DFT results

Crystal  Space group  System  experiment  Functional  Remark  Mean atomic volume [Å^3/atom]
Pt₂CoPdNi₄Si₄  Amm2  biaxial ε_∥ = +0.5%, (001) plane  -  DFT-HSE06  -  12.2
C₁₄H₁₆Cl₂N₂O₆  P1̄  biaxial ε_∥ = -1.2%, (100) plane  unstrained C14H16Cl2N2O6 (P-1): volume = 9.91 Å³/atom (180 K, diffraction)  r²SCAN+D3(BJ)  -  9.3
LuMn₂Sn₂  I4/mmm  -  -  MACE-MPA-0 (machine-learned potential)  not the ground state  20.3
In2Ga2P2AsSb  C2  -  -  DFT-r2SCAN  -  25.6